{"compound": "orthorhombic ordered Hf0.75Zr0.25O2", "space_group": "Pmm2", "method": "DFT-LDA", "remark": "doubtful", "directional harmonic mean hole mass ⟨1/mh*⟩⁻¹ [m0]": 1.193}
{"compound": "La2MnAlO6", "space_group": "P4/mmm", "method": "PET-OMat-S (machine-learned potential)", "remark": "without LO-TO splitting", "highest phonon wavenumber at q = 0 (without LO–TO splitting) [cm⁻¹]": 679}
{"compound": "β-quartz germanium(IV) oxide", "method": "PBE+D3(BJ)", "computed minimum vertical band gap [eV]": 3.285, "experiment": "GeO2 (rutile, P42/mnm): band gap 4.68 eV (10 K, optical absorption)"}
{"compound": "rhombohedral Ba2BiTaO6", "space_group": "R-3", "system": "uniaxial [1-100] strain of -1%", "method": "vdW-DF2", "remark": "doubtful: the cells may differ in a second way, such as a distortion that only some of them made, so their differences needn't come from the stated change", "computed minimum vertical band gap [eV]": 2.682, "experiment": "Ba2BiTaO6 (R-3): band gap 3.2 eV (film, 40 nm, optical absorption)"}
{"compound": "NaLaTi2O6", "space_group": "I-42m", "system": "at 4 GPa", "method": "PET-OMAD-S (machine-learned potential)", "volume [Å3/atom]": 11.2}
{"compound": "tetragonal LiSc2Ga2", "space_group": "P4/mbm", "method": "WC", "electronic DOS in a window of about ±0.2 eV centered on the Fermi energy [states/eV per atom]": 0.752}
{"compound": "orthorhombic Al3BP2As2", "space_group": "Pmm2", "method": "GGA-PBEsol", "computed minimum vertical band gap [eV]": 0.568}
{"compound": "WMoS2Se2", "space_group": "P3m1", "system": "+1% uniaxial strain along [11-20]", "method": "GLLB-SC", "directional harmonic mean hole mass ⟨1/mh*⟩⁻¹ [m0]": 0.760}
{"compound": "rhombohedral Mg2SbBr", "space_group": "R3m", "method": "PBE0", "computed Eg [eV]": 0.97}
{"compound": "orthorhombic Al3PAs2", "space_group": "Imm2", "system": "+2% axial strain along [010] at fixed cross-section", "method": "PET-OMAD-S (machine-learned potential)", "strain energy per atom [meV/atom]": 3.469, "uniaxial stress (tension positive) [GPa]": 2.490}
{"compound": "orthorhombic lanthanum dititanate", "space_group": "Cmc2_1", "method": "GGA-PBE", "distance from O to its farthest first-shell neighbor [Å]": 1.996}
{"compound": "hexagonal Hf2Mo2CN3", "space_group": "P-6m2", "method": "PET-MAD-S 1.6 (machine-learned potential)", "elastic modulus C44 [GPa]": 195.5}
{"compound": "monoclinic Mg4Zn3O7", "space_group": "Cm", "method": "GGA-PBEsol", "remark": "doubtful", "directional harmonic mean hole mass ⟨1/mh*⟩⁻¹ [m0]": 1.391}
{"compound": "rhombohedral PtPdSi4", "space_group": "R-3m", "method": "PET-OMat-S (machine-learned potential)", "bulk modulus [GPa]": 139}
{"compound": "trigonal ordered Sc0.5Ga0.5N", "space_group": "P3m1", "method": "GGA-PBEsol", "E_form [eV atom⁻¹]": -1.11}
{"compound": "monoclinic ordered Ga1.5Al0.5O3", "space_group": "Cm", "method": "revPBE+D3(BJ)", "computed minimum vertical band gap [eV]": 2.658, "experiment": "Ga1.5Al0.5O3 (alloy, monoclinic beta, C2/m): band gap 5.15 eV (film, XPS energy loss onset)"}
{"compound": "monoclinic ZrSnO4", "space_group": "C2", "system": "biaxially strained by +1% in the (001) plane", "method": "GGA-PBEsol", "computed Eg [eV]": 2.62}
{"compound": "Ti4AlN3 MAX phase", "method": "GGA-PBE", "volume [Å3/atom]": 11.4, "experiment": "volume 11.33 Å³/atom (diffraction)"}
{"compound": "W2MoTe2SSe3", "system": "isolated sheet, ε_biax = -1.5% in plane", "method": "GGA-PBEsol", "remark": "doubtful", "electron band mass [m0]": 0.80}
{"compound": "BaSrHf2O6", "space_group": "P4/mmm", "method": "GGA-PBE", "volume [Å3/atom]": 14.5}
{"compound": "hexagonal niobium(IV) sulfide", "space_group": "P6_3/mmc", "system": "under 8 GPa", "method": "GFN1-xTB (tight binding)", "electronic DOS in a window of about ±0.2 eV centered on the Fermi energy [states/eV per atom]": 1.255}
{"compound": "orthorhombic In5Al2PAs6", "space_group": "Imm2", "method": "PBE0", "computed Eg [eV]": 1.53}
{"compound": "TlGaTe2", "system": "sheet", "method": "GGA-PBEsol", "remark": "doubtful", "E_vac − E_VBM [eV]": 5.21}
{"compound": "trigonal ordered In0.25Ga0.75N", "space_group": "P3m1", "system": "biaxially strained by +0.5% in the (0001) plane", "method": "GGA-PBE", "strain energy per atom [meV/atom]": 0.650, "average in-plane normal stress (+ tensile, − compressive) [GPa]": 1.613}
{"compound": "tetragonal CaZnTe2Se8", "space_group": "I-4", "system": "under 4 GPa", "method": "GGA-PBEsol", "volume [Å3/atom]": 23.8}
{"compound": "antifluorite dilithium selenide", "method": "GGA-PBE", "lattice constant a [Å]": 6.009, "ρ_calc [g cm⁻³]": 2.843, "average nearest-neighbor distance [Å]": 2.602, "experiment": "a = 6.01 Å (cF12), density 2.83 g/cm³ (fluorite, X-ray)"}
{"compound": "hexagonal ordered CaCl1.5Br0.5", "space_group": "P-6m2", "method": "PBEsol+D3(BJ)", "remark": "doubtful", "directional harmonic mean hole mass ⟨1/mh*⟩⁻¹ [m0]": 3.284}
{"compound": "rhombohedral Cd2GeSiO6", "space_group": "R3", "method": "SevenNet-0 (machine-learned potential)", "E_form [eV atom⁻¹]": -1.73}
{"compound": "ice XI (dihydrogen monoxide)", "method": "HSE06@PBE", "computed Eg [eV]": 7.31, "experiment": "H2O (ice, P63/mmc): optical gap 7.4 eV (ultraviolet absorption edge)"}
{"compound": "tetragonal HfZr2NbO8", "space_group": "P-4m2", "method": "PET-OMat-S (machine-learned potential)", "lowest zone-centre optic mode frequency (negative when imaginary) [cm⁻¹]": 14.43}
{"compound": "Cr2F3Cl3", "system": "isolated sheet, uniaxial strain of +2.4% in the sheet plane, transverse to the shortest primitive vector", "method": "HSE03", "total magnetic moment per atom [Bohr magnetons per atom]": 0.75}
{"compound": "hexagonal NaSnN", "space_group": "P6_3mc", "system": "uniaxial [0001] strain of -1%", "method": "GGA-PBEsol", "static relative permittivity": 13.5}